SnGe2SeTe2 [P3m1] was studied in PBEsol, where its lattice parameter along the a axis equals 4.163 angstrom and its lattice parameter c equals 10.53 angstrom.

Within PBE+D3, a sheet of In2SeS [R3m] (1 layer) (remark: doubtful: it includes the strain energy of another functional's geometry) is found to have a formation energy from the elements of -0.51 eV/atom.

Within PBE, the neutral palladium vacancy in L10 PdPt (32-atom host supercell) (remark: doubtful) is found to have a DOS near EF (about ±0.4 eV) of 1.523 states/eV per atom.

Chlorine replacing sulfur (site 1 of 6) in Mo3ReS6Se2 [Cm] (Cl doping level: 16.7%) was studied in LDA, where its DOS near EF (about ±0.4 eV) equals 0.200 states/eV per atom.

Within HSE06, a (001)-oriented film of silicon dioxide (thickness ~8 Å, Hf replacing the outermost Si atoms) is found to have an electron affinity of 1.44 eV.

Within PBE, the neutral hydrogen interstitial in rock-salt rubidium bromide [Fm-3m] (32-atom host supercell) is found to have a calculated largest Eg near the Fermi energy of 2.545 eV and a calculated energy gap between occupied and unoccupied states of 2.545 eV. In the lab, undoped RbBr (rocksalt, Fm-3m) shows a band gap of 7.4 eV.

A freestanding sheet of MoSeTe [P2_1/m] (3-layer slab) was studied in LDA, where its DOS near EF (about ±0.2 eV) equals 0.359 states/eV per atom.

cesium hexachlorotellurate [Fm-3m] was studied in LDA, where its lattice parameter along the a axis equals 10.09 angstrom. Measurements on it find a = 10.45 Å (J1_1 (K2PtCl6 type)).

Arsenic replacing tellurium (site 2 of 4) in Pt4SSe3Te4 [P3m1] (As doping level: 25%) was studied in PBE+D3(BJ), where its DOS near EF (about ±0.4 eV) equals 0.348 states/eV per atom.

Within PBE, Li2CuMo2O8 [P-1] is found to have a ρ of 4.438 g/cm3, a nearest-neighbor distance averaged over all atoms of 1.856 angstrom, a lattice parameter along the a axis of 5.147 angstrom, a b of 5.511 angstrom, a lattice parameter c of 6.064 angstrom and a mean interatomic distance between molybdenum and its 5 nearest neighbouring atoms of 1.889 angstrom.

a Co2Cu(10-10) slab [P-3m1] (4.3 Å thick film) was studied in PBEsol, where its DOS near EF (about ±0.2 eV) equals 1.030 states/eV per atom, its spin polarization near the Fermi level equals -66.20 % and its largest atomic spin magnetic moment equals 1.789 μ_B.

Within PBE+D3(BJ), W3S4Se2 [Cm] is found to have a bulk modulus K of 62 GPa.

an aluminum nitride(110) slab [F-43m] (9.3 Å thick film) was studied in r2SCAN, where its calculated electronic band gap equals 3.15 eV. Measurements on bulk AlN (zincblende, F-43m) find a band gap of 5.34 eV.

hexagonal lanthanum(III) chloride was studied in rSCAN, where its calculated largest Eg near the Fermi energy equals 5.008 eV and its calculated energy gap between occupied and unoccupied states equals 5.008 eV. In experiments on LaCl3 (P63/m), the band gap is 7.0 eV.

A (111)-oriented film of AuAg3 (thickness ~10 Å, In replacing the outermost Ag atoms) was studied in PBE, where its calculated electronic band gap equals 0.00 eV.

a NaAgClBr(11-20) slab [R3m] (8.3 Å thick film) was studied in PET-OMat-S (machine-learned potential), where its surface formation energy equals 0.18 J/m².